Calculated properties

Na5Co2F12 in P-1 / r²SCAN+U (remark: the magnetic order is undecided) / largest site-resolved magnetic moment 0.88 μ_B / magnetic polarization J 0.05 T / energy of the lowest non-ferromagnetic order relative to the ferromagnetic state 0.0 meV per magnetic atom
ThFe₂Be₂ in Fmmm / DFT (r2SCAN) / largest site-resolved magnetic moment 2.27 μ_B / magnetic polarization J 0.63 T / absolute spin polarisation at the Fermi level 5 % / energy of the lowest non-ferromagnetic order relative to the ferromagnetic state 14.4 meV per magnetic atom
Sr₂NiMnO₆ in Fm-3m / r²SCAN+U / largest site-resolved magnetic moment 2.83 μ_B / magnetic polarization J 0.31 T / absolute spin polarisation at the Fermi level 99 % / energy of the lowest non-ferromagnetic order relative to the ferromagnetic state 62.8 meV per magnetic atom
PbFeO(BO3) in Pnma / hybrid DFT (HSE06) / largest site-resolved magnetic moment 3.82 μ_B / magnetic polarization J 0.00 T / energy of the lowest non-ferromagnetic order relative to the ferromagnetic state -172 meV per magnetic atom
Ti4Ga in I4/m / DFT (r2SCAN) (remark: the magnetic order is undecided) / largest site-resolved magnetic moment 0.53 μ_B / magnetic polarization J 0.00 T / absolute spin polarisation at the Fermi level 0.0 % / energy of the lowest non-ferromagnetic order relative to the ferromagnetic state -1 meV per magnetic atom
KCoSi₂O₆ in C2/c / DFT (r2SCAN) / largest site-resolved magnetic moment 2.96 μ_B / magnetic polarization J 0.00 T / energy of the lowest non-ferromagnetic order relative to the ferromagnetic state -40 meV per magnetic atom
SmMnCoSiC in C2/m / DFT (PBEsol) (remark: 4f moments left out) / largest site-resolved magnetic moment 1.14 μ_B / magnetic polarization J 0.00 T / absolute spin polarisation at the Fermi level 0.0 % / energy of the lowest non-ferromagnetic order relative to the ferromagnetic state -6 meV per magnetic atom
cubic SrCuO₃ / DFT (r2SCAN) (remark: the magnetic order is undecided) / largest site-resolved magnetic moment 0.12 μ_B / magnetic polarization J 0.07 T / absolute spin polarisation at the Fermi level 48 % / energy of the lowest non-ferromagnetic order relative to the ferromagnetic state 2 meV per magnetic atom
Cs₂CdCrCl₆ in I4/mmm / r²SCAN+U+rVV10 / largest site-resolved magnetic moment 3.45 μ_B / magnetic polarization J 0.17 T / energy of the lowest non-ferromagnetic order relative to the ferromagnetic state 6 meV per magnetic atom
Fe₃(PO₄)₂·8H₂O in C2/m / r²SCAN+U+rVV10 (remark: the magnetic order is undecided) / largest site-resolved magnetic moment 3.49 μ_B / magnetic polarization J 0.16 T / energy of the lowest non-ferromagnetic order relative to the ferromagnetic state -3 meV per magnetic atom [experiment: ordered moment 4.74 μB (vivianite, single crystal, for Fe, 4.2 K, Fe_II site at 0,0.3898,0, neutron diffraction)]
half-Heusler MnCuSb / DFT (PBE) / largest site-resolved magnetic moment 3.91 μ_B / magnetic polarization J 0.00 T / absolute spin polarisation at the Fermi level 0.0 % / energy of the lowest non-ferromagnetic order relative to the ferromagnetic state -34 meV per magnetic atom [experiment: ordered moment 3.95 μB (cubic half-Heusler, for Mn)]
UNpWB6 in Pbam / DFT (r2SCAN) / largest site-resolved magnetic moment 2.36 μ_B / magnetic polarization J 0.00 T / absolute spin polarisation at the Fermi level 0.0 % / energy of the lowest non-ferromagnetic order relative to the ferromagnetic state -63 meV per magnetic atom
ZnCrF₄ in C2/m / r²SCAN+U / largest site-resolved magnetic moment 3.12 μ_B / magnetic polarization J 0.64 T / energy of the lowest non-ferromagnetic order relative to the ferromagnetic state 0.6 meV per magnetic atom
VP₂O₇ in Fdd2 / r²SCAN+U / largest site-resolved magnetic moment 0.72 μ_B / magnetic polarization J 0.00 T / energy of the lowest non-ferromagnetic order relative to the ferromagnetic state -1 meV per magnetic atom
NaTl₂FeCl₆ in Fm-3m / r²SCAN+rVV10 / largest site-resolved magnetic moment 3.98 μ_B / magnetic polarization J 0.00 T / energy of the lowest non-ferromagnetic order relative to the ferromagnetic state -8.7 meV per magnetic atom
Mn(N₃)₂ in P-3m1 / DFT (PBE) / largest site-resolved magnetic moment 4.08 μ_B / magnetic polarization J 0.00 T / energy of the lowest non-ferromagnetic order relative to the ferromagnetic state -16 meV per magnetic atom
CoNi₅Pt in Cm / DFT (r2SCAN) / largest site-resolved magnetic moment 2.05 μ_B / magnetic polarization J 0.88 T / absolute spin polarisation at the Fermi level 71 % / energy of the lowest non-ferromagnetic order relative to the ferromagnetic state 49 meV per magnetic atom
LiGd₂AsO₆ in P2₁/c / DFT (PBE) / largest site-resolved magnetic moment 6.81 μ_B / magnetic polarization J 0.00 T / energy of the lowest non-ferromagnetic order relative to the ferromagnetic state -3 meV per magnetic atom
MnFeO3 in P-1 / r²SCAN+U / largest site-resolved magnetic moment 3.88 μ_B / magnetic polarization J 0.23 T / energy of the lowest non-ferromagnetic order relative to the ferromagnetic state -147 meV per magnetic atom
Mn₅Co₃As₂ in P4₂/mmc / DFT (r2SCAN) / largest site-resolved magnetic moment 3.85 μ_B / magnetic polarization J 0.00 T / absolute spin polarisation at the Fermi level 0.0 % / energy of the lowest non-ferromagnetic order relative to the ferromagnetic state -139 meV per magnetic atom
kagome FeSn in P6/mmm / DFT (PBE) / largest site-resolved magnetic moment 1.99 μ_B / magnetic polarization J 0.00 T / absolute spin polarisation at the Fermi level 0.0 % / energy of the lowest non-ferromagnetic order relative to the ferromagnetic state -8 meV per magnetic atom [experiment: ordered moment 1.85 μB (for Fe, at 100 K, by neutron diffraction, on a powder)]
TlBa2UO6 in Fm-3m / r²SCAN+U / largest site-resolved magnetic moment 0.88 μ_B / magnetic polarization J 0.00 T / energy of the lowest non-ferromagnetic order relative to the ferromagnetic state -3 meV per magnetic atom
MnPd₂F₆ in P2 / r²SCAN+U / largest site-resolved magnetic moment 4.15 μ_B / magnetic polarization J 0.10 T / energy of the lowest non-ferromagnetic order relative to the ferromagnetic state -83 meV per magnetic atom
MnFeCrO₄ in Imma / r²SCAN+U / largest site-resolved magnetic moment 4.05 μ_B / magnetic polarization J 0.46 T / energy of the lowest non-ferromagnetic order relative to the ferromagnetic state -238 meV per magnetic atom [experiment: MnFeCrO4 (spinel, Fd-3m): saturation moment per atom 0.0357 μB]